Calculated properties

[DFT (PBE)] La2O6VZn in P4/mmm: net magnetization = 0.09 μB/atom
[vdW-DF2] AgFe5Ni4Pt2 in Pmm2, under +0.75% shear between [010] and [001]: net magnetization = 1.39 μB/atom
[DFT (PBE)] Co2RuSi in Fm-3m: net magnetization = 1.03 μB/atom
[DFT (r2SCAN)] Al7Co3Ti6 in Pmm2: net magnetization = 0.42 μB/atom
[DFT (PBE)] Fe2Pt3Ni3 in P4mm: net magnetization = 1.17 μB/atom
[DFT (PBEsol)] Cl3Fe in Pm-3m: net magnetization = 0.00 μB/atom
[DFT (PBE)] BFeNi in Fmmm: net magnetization = 0.66 μB/atom
[DFT (PBEsol)] Bi2FeO6Sc in R3, biaxial ε∥ = -1.2%, (0001) plane: net magnetization = 0.50 μB/atom
[DFT (PBE)] FeLiO4P in Fdd2, (001)-layered antiferromagnetic order: net magnetization = 0.00 μB/atom; vs experimental value: FeLiO4P (orthorhombic olivine, Pnma): saturation moment per atom 0.6286 μB (single crystal, in a saturating field, 5 K, pulsed-field magnetization)
[LAK] BaBi2Cr2O in P4/mmm: net magnetization = 1.00 μB/atom
[vdW-DF-cx] CoFe2Pd in P4/mmm, biaxial ε∥ = -3%, (001) plane: net magnetization = 1.87 μB/atom
[DFT (PBE)] TiTa2NbO8 in Pmmm: net magnetization = 0.06 μB/atom
[MS2] Ti3Co3Ge2Si in P-62m: net magnetization = 0.15 μB/atom
[r2SCAN+rVV10] HfO4V in Cmmm, +1.6% strain applied along the [100] axis: net magnetization = 0.17 μB/atom
[PBE+U] AuLi3Ni2O4 in Fddd: net magnetization = 0.00 μB/atom
[DFT (PBEsol)] Fe5Ni3Pt2 in P2/m, under 12 GPa: net magnetization = 1.55 μB/atom
[DFT (PBEsol)] CuCrTe2 in P-4m2, +1% uniaxial strain along [100]: net magnetization = 0.75 μB/atom
[DFT (LDA)] Co2TaTi in P4/mmm: net magnetization = 0.00 μB/atom
[DFT (PBEsol)] Ba2MnNiO6 in P4/mmm, -1% strain applied along the [110] axis: net magnetization = 0.42 μB/atom
[RPBE] AuCl6Cs2Mn in P-3m1, under 8 GPa: net magnetization = 0.39 μB/atom
[DFT (PBE)] AuTi in Pm-3m, keeping the TiPt lattice (remark: doubtful): net magnetization = 0.34 μB/atom
[BLYP] Cd3Mn in P4/mmm, under +2.25% shear between [100] and [001]: net magnetization = 0.00 μB/atom
[DFT (PBEsol)] Fe2Ni5 in R-3m: net magnetization = 1.13 μB/atom
[DFT (r2SCAN)] IrLi3N in Pm-3m: net magnetization = 0.57 μB/atom
[DFT (r2SCAN)] CInSnV in P3m1: net magnetization = 0.44 μB/atom
[WC] Mn3IrP in P-4m2: net magnetization = 0.00 μB/atom
[DFT (PBEsol)] CoCu3 in R-3m, (11-20) plane strained biaxially by -4.5%, remaining dimensions unchanged: net magnetization = 0.32 μB/atom
[DFT (PBEsol)] Rh2NiSn in Fm-3m: net magnetization = 0.24 μB/atom; vs experimental value: saturation moment per atom 0.15 μB (L2_1 Heusler, 4.2 K, in 66 kOe field)
[DFT (PBEsol)] CoCu in Cmmm: net magnetization = 0.77 μB/atom
[DFT (PBE)] Cr3BSb in Cmcm: net magnetization = 0.00 μB/atom
[PBE+U] Ca2O8V3 in C2/m: net magnetization = 0.23 μB/atom
[DFT (PBE)] O8TaTiV2 in Pm, keeping the TiNb2TaO8 lattice: net magnetization = 0.25 μB/atom